DFT results

Task: estimate the PBEsol result for Ag1 Cl2 F4 Te1 (I4/mmm) (remark: doubtful: the cell and its end members may not have kept one structure).
Answer: energy of mixing from AgTeF6 and AgTeCl6 in the Fm-3m structure -6.208 meV/atom

Task: estimate the rMS-RPBEl result for a tin-on-arsenic substitution in As1 C1 Nb1 Ta1 (P3̄m1) (1 out of 8) (remark: doubtful: it includes the strain energy of another functional's geometry).
Answer: substitution energy 1.54 eV

Task: estimate the r²SCAN+rVV10 result for a tin-on-phosphorus substitution in Cs1 Cu1 Na1 P1 (P2₁/m) (1 out of 8).
Answer: calculated widest gap near the Fermi level 0.358 eV and calculated gap between filled and empty levels 0.118 eV

Q: What does AM05 give for a phosphorus-on-oxygen substitution (next to 2 Mg and 4 Zn) in Mg2 O3 Zn1 (I4/mmm) (1 out of 15) (remark: doubtful: the moment doesn't fit the electron count, so bands are partly filled on this k-mesh)?
A: The net spin moment of the cell is 0.628 μB and the largest spin moment on one atom is 0.295 μB.

Q: What does WC give for ordered Ba₀.₅Sr₀.₅Si₂ (P2/m) (remark: doubtful: it includes the strain energy of another functional's geometry)?
A: The energy of mixing from BaSi2 and SrSi2 in the P-3m1 structure is 3.750 meV/atom.

Task: estimate the RPA@r²SCAN result for YSc5C2 (C2/m).
Answer: formation energy -0.35 eV/atom

Q: What does PBE0 give for a bromine-on-selenium substitution (site 2 of 3) in Ge1 Na2 Se3 (P2₁/c) (1 out of 24)?
A: The calculated widest gap near the Fermi level is 1.829 eV, the calculated gap between filled and empty levels is 1.829 eV, the net spin moment of the cell is 1 μB and the largest spin moment on one atom is 0.227 μB.
Experiment gives undoped Ge1 Na2 Se3 (P21/c) a band gap of 2.6 eV (absorption edge in optical transmission).

Q: What does HSE12 give for neutral palladium on the tantalum site in Hf1 Pd6 Ta1 (P6₃/mmc) (48-site supercell)?
A: The density of states within about 0.4 eV of the Fermi level is 0.175 states/eV per atom.